r2SCAN meta-GGA run on monoclinic HfZr2N3 (C2/m), uniaxially strained by -1% along [001] finished: unit-cell parameter a = 14.08 Å, b lattice parameter = 3.234 Å, cell parameter along the c axis = 6.399 Å, D_calc = 9.428 g/cm3, average nearest-neighbor distance ⟨dNN⟩ = 2.250 Å, shortest Zr–X distance (X in the first shell) = 2.259 Å
DFT (PBEsol) run on La2RuAlO6 (P4/mmm), at 4 GPa finished: volume strain εV = -1.797 %
WC run on Pb4SeS3 (Pm-3m) finished: lowest Γ-point phonon frequency excluding acoustic modes (imaginary reported as negative) = 34.02 cm-1
DFT (PBEsol) run on trigonal Si6C5Ge (P3m1), pressurized to 4.5 GPa finished: volume per atom = 11.5 Å3/atom
TASK run on trigonal ordered Hg0.5Zn0.5O (P3m1) finished: calculated bandgap energy = 0.00 eV
DFT (PBEsol) run on cubic KRbVF6 (F-43m) finished: magnetic moment = 0.11 Bohr magnetons per atom
r2SCAN meta-GGA run on Ta5W2C7 (R-3m), at 10 GPa finished: volume strain εV = -2.673 %
HSE06@PBE run on triclinic CsSrCl3 (P1) finished: calculated minimum direct band gap = 6.456 eV
DFT (PBE) run on monoclinic Zr5Te2Se2 (C2/m) finished: ΔEf = -1.02 eV/atom
PET-OMat-S (machine-learned potential) run on Cd6HgTe7 (R3m), +3% uniaxial strain along [0001], other dimensions held finished: E_strained − E_unstrained = 5.964 meV per atom, uniaxial tensile stress (negative in compression) = 1.720 GPa
DFT (PBE) run on tetragonal PbGa (I-4m2) finished: volume per atom = 26.7 Å3/atom
DFT-LDA run on ReSTe (R3m) finished: volume per atom = 19.5 Å3/atom [experiment: ReSTe (F-43m): volume 21.19 Å³/atom (diffraction)]
DFT (PBE) run on orthorhombic PbSrRu2O6 (Imm2) finished: magnetic moment = 0.37 Bohr magnetons per atom
SCAN run on Te2MoO9 (Cmmm) finished: electron band mass = 0.35 m₀
DFT (PBE) run on tetragonal CaPbHfTiO6 (I-4), +1% equibiaxial strain in (110) finished: E_strained − E_unstrained = 2.220 meV per atom, mean biaxial stress (tension positive) = 2.780 GPa
GW (G0W0@PBE) run on rock-salt MgSe, +1.5% strain along the [110] axis, no transverse cell relaxation finished: calculated bandgap energy = 2.69 eV [experiment: unstrained MgSe (zinc blende, F-43m): band gap 4.05 eV (300 K)]